Simulation summary

* AgZnH2 (space group P4/mmm): SCAN volume per atom 11.3 Å³/atom
* NaMnO2 (sodium manganese dioxide) (space group P-1), -3% biaxial strain in the (001) plane: GGA-PBEsol volume per atom 10.2 Å³/atom [measured: unstrained NaMnO2 (C2/m): volume 10.70 Å³/atom (diffraction)]
* α-boron, +0.75% uniaxial strain along [1-100]: GGA-PBEsol volume per atom 7.2 Å³/atom [measured: unstrained B (R-3m): volume 7.32 Å³/atom (diffraction)]
* CoNiGeSi (space group Pmm2), +2.4% uniaxial strain along [001]: GGA-PBE (remark: doubtful: it relaxed to a cell whose proportions differ from the given one's by over 8%) volume per atom 12.5 Å³/atom
* BaInCrO4 (space group P-6): PBE+U volume per atom 13.5 Å³/atom
* Pt3PdSi4 (space group Pm), +2% uniaxial strain along [100]: SevenNet-0 (machine-learned potential) volume per atom 15.4 Å³/atom
* NiSn4 (space group Ccce): GGA-PBE volume per atom 23.5 Å³/atom
* BaPbTi2O6 (space group Fm-3m): DFT-LDA volume per atom 12.0 Å³/atom
* ZrSiO4 (space group P63mc): GGA-PBE volume per atom 23.9 Å³/atom [measured: ZrSiO4 (I41/amd): volume 10.94 Å³/atom (diffraction)]
* ZrTiO4 (zirconium titanate) (space group P21/m), -0.75% biaxial strain in the (100) plane: SevenNet-l3i5 (machine-learned potential) volume per atom 11.2 Å³/atom
* Y2ZrSiO7 (space group Cm): r²SCAN volume per atom 14.6 Å³/atom
* AgInCl2 (space group R-3m): PET-MAD-S 1.6 (machine-learned potential) volume per atom 26.0 Å³/atom
* FeNi2O4 (space group Fd-3m), +0.5% biaxial strain in the (001) plane: GGA-PBE (remark: doubtful) volume per atom 9.5 Å³/atom
* InGaSb2 (space group Cm): GGA-PBEsol volume per atom 24.6 Å³/atom
* HfMo2N3 (space group C2/m): PET-MAD-S 1.6 (machine-learned potential) volume per atom 10.7 Å³/atom
* Ag3Cu2PdSn2 (space group R3m): MACE-MPA-0 (machine-learned potential) volume per atom 17.3 Å³/atom
* In4GaAlP6 (space group Cm), -3% uniaxial strain along [100]: PET-MAD-S 1.6 (machine-learned potential) volume per atom 23.6 Å³/atom
* Mo3P (space group I-42m): GGA-PBE volume per atom 14.6 Å³/atom [measured: volume 14.46 Å³/atom (173 K, diffraction)]
* cubic double perovskite Sr2AlSbO6, +0.75% uniaxial strain along [110]: GGA-PBE volume per atom 12.2 Å³/atom
* high-temperature clinoenstatite (magnesium metasilicate), +1% uniaxial strain along [100]: rigid-ion Morse (force field) volume per atom 11.1 Å³/atom [measured: unstrained MgSiO3 (Pbca): volume 10.43 Å³/atom (diffraction)]
* In6PAs4Sb (space group Pm), +1% biaxial strain in the (001) plane: r²SCAN volume per atom 29.5 Å³/atom
* BaMn2As2 (barium manganese arsenide) (space group I4/mmm): GGA-PBEsol volume per atom 20.9 Å³/atom
* In2PAs (space group P-4m2), +0.75% biaxial strain in the (001) plane: GFN1-xTB (tight binding) volume per atom 27.4 Å³/atom
* TiSnS3Se (space group P3m1): PBE+D3(BJ) volume per atom 21.1 Å³/atom
* LiOH (lithium hydroxide) (space group P4/nmm), -0.8% uniaxial strain along [110]: PBE+D3(BJ) volume per atom 8.3 Å³/atom [measured: unstrained LiOH (P4/nmm): volume 9.08 Å³/atom (diffraction)]
* Al2PAs (space group R3m), -1.5% uniaxial strain along [1-100]: PBE+D4 volume per atom 21.4 Å³/atom
* In2GaAlN4 (space group P3m1), +2.4% uniaxial strain along [0001]: GGA-PBEsol volume per atom 13.3 Å³/atom
* InGaN2 (space group P-4m2), -2% uniaxial strain along [100]: PBE+D3(BJ) volume per atom 13.6 Å³/atom
* rutile hafnium oxide: GGA-PBE volume per atom 12.8 Å³/atom [measured: HfO2 (P21/c): volume 11.53 Å³/atom (diffraction)]
* TiMoN (space group P3m1): PET-OMat-S (machine-learned potential) volume per atom 12.3 Å³/atom
* NbZr3O8 (space group I4/mmm), at 3 GPa: PET-OMAD-S (machine-learned potential) volume per atom 10.5 Å³/atom
* CoFeNi2 (space group P4mm), +2% uniaxial strain along [001]: EAM (force field) volume per atom 11.2 Å³/atom